Calculated properties

crystal  space group  system  method  computed smallest valence-to-conduction band gap at the same k-point [eV]  experiment
wurtzite AgBr  -  (11-20) surface plane, 4.4 Å film  PBE0+D3(BJ)  4.148  bulk AgBr (phase not stated): smallest direct gap 4.44 eV (4.2 K, exciton peak plus binding energy, optical absorption)
CaH4Sr  -  (010)-oriented film, about 14 Å thick (on the ordered crystal's own axes), with Br for the outermost H  HSE06 hybrid DFT  4.375  -
InBP2  R3m  (11-20) surface, 5.4 Å film  PBE+D3(BJ)  0.445  -
trigonal Bi2Ge2Se5  #164  2D sheet, 1 layer  r2SCAN+rVV10  0.922  -
wurtzite SZn  -  (10-10) surface plane, 13.0 Å film  DFT (PBE)  2.451  bulk SZn (2H, P63mc): band gap 3.91 eV (2 K, gap at Gamma)
monoclinic BiO2Rb  #15  (001) surface plane, 10.1 Å film  HSE06 hybrid DFT  3.208  -
chalcopyrite CuGaSe2  I-42d  (110) surface, 5.9 Å film  HSE06+D3(BJ)  1.832  bulk CuGaSe2 (chalcopyrite, I-42d): band gap 1.65 eV (298 K)
WSSe  R3m  sheet, 2 layers  DFT (PBEsol)  1.063  WSSe (alloy, P63/mmc): optical gap 1.77 eV (1 layer, micro-photoluminescence peak)
orthorhombic MoSe4W  #51  2D sheet, 4 layers  optB88-vdW  1.283  bulk MoSe4W (alloy, P63/mmc): smallest direct gap 1.56 eV (optical absorption at room temperature)
α-quartz O2Si  -  (0001) surface plane, 7.3 Å film  HSE06@PBE  5.583  bulk O2Si (P42/mnm): optical gap 8.75 eV (single crystal, 290 K, optical absorption threshold)
Sr2H3I  P-3m1  (11-20) surface, 10.6 Å film  DFT-LDA  2.116  -
SeZn  -  (10-10)-oriented film, about 10 Å thick  HSE06 hybrid DFT  2.846  -
monoclinic SSb6Te8  #12  2D sheet, 2 layers  PBE+D3(BJ)  0.481  -
beta-ClCs  -  (110) surface plane, 7.5 Å film  HSE06+D3(BJ)  5.001  bulk ClCs (Pm-3m): band gap 8.3 eV
monoclinic GeSe4Sn3  #8  2D sheet, 1 layer  DFT (PBE)  0.616  -
InAlAs2  P3m1  (11-20) surface, 8.3 Å film  HSEsol  2.135  -
trigonal BeCl2  #164  2D sheet, 2 layers  r2SCAN+D3(BJ)  6.962  -
Ag2InAlSe4  I-4  -  HSE06@PBE  1.466  -
BiAsSe2Te  R3m  -  DFT-LDA  0.348  -
CdBeSeTe  P3m1  (11-20) surface, 12.5 Å film  PBE0@PBE  2.985  -
orthorhombic Sb2Se3  #62  2D sheet, 3 layers  rev-vdW-DF2  0.808  bulk Sb2Se3 (orthorhombic, Pnma): smallest direct gap 1.17 eV (298 K)
rhombohedral Ge2SiSn  #160  (11-20) surface plane, 6.2 Å film, hydrogen-capped  r2SCAN meta-GGA  1.678  -
4H-S2Sn  -  2D sheet, 1 layer  HSE06 hybrid DFT  2.686  bulk S2Sn (P-3m1): smallest direct gap 2.88 eV (optical measurement)
trigonal AlGaIn2N4  #156  (11-20) surface plane, 8.4 Å film  PBE0@PBE  2.462  -